DFT results

YGaAl2N4 [Pmm2], +1.2% uniaxial strain along [010]; DFT (r2SCAN); longest distance from Al to its first shell of neighbours 1.957 Å; mean transverse strain -0.527 %
Mg5S3Se2 [Cm], -2.4% biaxial strain in the (001) plane; DFT-LDA; energy relative to the unstrained cell 5.458 meV/atom; mean in-plane stress, positive in tension -1.564 GPa
Sn2PbSi5 [Cm, monoclinic]; r2SCAN+SOC; theoretical band gap 0.00 eV
ordered BeZnS0.5Te1.5 [P-4m2, tetragonal]; DFT (PBEsol); elastic constant C13 46.11 GPa; elastic constant C33 89.89 GPa; elastic constant C44 38.82 GPa; Poisson's ratio (Hill average) 0.279; longitudinal speed of sound in a polycrystal 4.479 km/s; transverse speed of sound in a polycrystal 2.479 km/s
TeSe2 [C2, monoclinic], -0.8% uniaxial strain along [010]; rVV10 (remark: doubtful: it relaxed to a cell whose proportions differ from the given one's by over 8%); volume 29.2 Å³ per atom
D022 TaAl3, +1% biaxial strain in the (001) plane; HISS+SOC; density of states within about 0.2 eV of the Fermi level 0.101 states/eV per atom; energy relative to the unstrained cell 3.457 meV/atom; mean in-plane stress, positive in tension 3.489 GPa
NbOsSb [F-43m, cubic]; DFT (r2SCAN); formation energy -0.42 eV per atom
YZrNi4Ga2 [P-6m2, hexagonal]; DFT (r2SCAN); phonon-limited resistivity at 300 K 25.9 μΩ cm
Au2PdSn [I-4m2, tetragonal]; WC; density of states within about 0.2 eV of the Fermi level 0.455 states/eV per atom; mean Fermi velocity 6.842 10⁵ m/s
In3BN2P2 [P-4m2], -0.75% biaxial strain in the (001) plane; PET-OMAD-S (machine-learned potential); volume 16.4 Å³ per atom
Nb2W3Co4 [P-3m1, trigonal]; PBEsol+SOC; magnetic moment 0.80 μB per atom
TaHfCN [R3m, rhombohedral]; optB88-vdW; volume 11.4 Å³ per atom
Zr2Ga [I4/mmm, tetragonal]; N12; formation energy -0.42 eV per atom; vs measured: Zr2Ga (I4/mcm): formation enthalpy -160 kJ/mol (give or take 0.022, by direct synthesis calorimetry)
Ba2HfPtO6 [Fm-3m, cubic]; WC; hole mass (harmonic mean over directions) 1.867 m_e
RbAuF6 [R-3, rhombohedral]; DFT (PBEsol); elastic constant C13 5.89 GPa; elastic constant C33 31.70 GPa; elastic constant C44 4.57 GPa; Poisson's ratio (Hill average) 0.277; longitudinal speed of sound in a polycrystal 2.063 km/s; transverse speed of sound in a polycrystal 1.147 km/s
AuZn2Al6 [P-62m, hexagonal], on the lattice of NiZn2Al6; hybrid DFT (HSE06); density of states within about 0.2 eV of the Fermi level 0.225 states/eV per atom